the platinum mercury silicide PtHgSi [F-43m, no. 216] was studied in PBEsol, where its V/N equals 19.2 Å3/atom.
the scandium yttrium nitride Sc2YN3 [I4/mmm, no. 139] was studied in SevenNet-l3i5 (machine-learned potential), where its polycrystalline shear modulus in the Voigt-Reuss-Hill approximation equals 122.2 GPa, its E_Hill equals 296.6 GPa, its C11 equals 337.1 GPa, its C12 equals 84.18 GPa, its C13 equals 94.10 GPa and its C33 equals 332.8 GPa.
CrMnAl24 intermetallic [C2/m, no. 12] was studied in PBE, where its V/N equals 16.2 Å3/atom.
ordered HgS0.5Te0.5 [P-4m2, no. 115] was studied in LDA, where its V/N equals 29.1 Å3/atom.
Within PBEsol+D3(BJ), zinc-blende AlP [F-43m] (+1.6% biaxial strain in the (001) plane) is found to have a hole effective mass (harmonic mean over directions) of 0.368 m_e, a ΔE vs. the undeformed cell of 3.803 meV/atom and a ⟨σ∥⟩ (tension positive) of 1.910 GPa.
MgAg2SiS4 [Pmn21] was studied in PET-OMat-S (machine-learned potential) (remark: without LO-TO splitting), where its highest optical phonon frequency at Γ equals 507 cm-1.
the tungsten rhenium selenide W3ReSe8 [P-6m2, no. 187] was studied in LDA, where its maximum local spin moment equals 0.000 Bohr magnetons.
Within PBEsol, w-boron nitride [P63mc, no. 186] is found to have a mean electronic dielectric constant ε∞ of 4.657, a directionally averaged long-wavelength refractive index of 2.158 and a birefringence Δn (ne − no) of 0.039. In the lab, BN (hexagonal layered (hBN), P63/mmc) shows a size of the birefringence of 0.9 (single crystal, at 250 nm, optically negative, imaging spectroscopic ellipsometry). In the lab, BN (phase not stated) shows an electronic permittivity of 4.5 (optical dielectric constant) and a refractive index of 2.117 (at 589 nm, cation coordination 4, mean if anisotropic).
Within r2SCAN+D4, In2GaPAs2 [Cm, no. 8] (-2% (001) biaxial strain) is found to have a computed bandgap energy of 0.70 eV.
the titanium vanadium germanide TiVGe4 [F222, no. 22] was studied in PET-OMat-S (machine-learned potential), where its heat of formation equals -0.30 eV atom⁻¹.
Within PBE, GeCO4 [F-43m, no. 216] is found to have a heat of formation of -0.95 eV atom⁻¹.
Within vdW-DF-cx, the hafnium zirconium vanadium sulfide Hf2ZrVS8 [P-3m1, no. 164] is found to have a maximum local spin moment of 1.157 Bohr magnetons.
Within HSE06@PBE, cesium iodide [Fm-3m, no. 225] is found to have a computed Eg^dir of 4.944 eV. Measurements on CsI (Pm-3m) find a band gap of 6.2 eV.
Nb2VRe intermetallic [P2/m, no. 10] (uniaxial strain ε = +1% along [010]) was studied in LDA (VWN), where its computed bandgap energy equals 0.00 eV.
Within LDA, ordered Cd0.5Zn0.5Te [P3m1, no. 156] is found to have a heat of formation of -0.24 eV atom⁻¹.
Within LDA, lead metasilicate [Pm-3m, no. 221] is found to have a V/N of 10.0 Å3/atom. As measured, PbSiO3 (P2/c) has a volume of 14.93 Å³/atom (diffraction).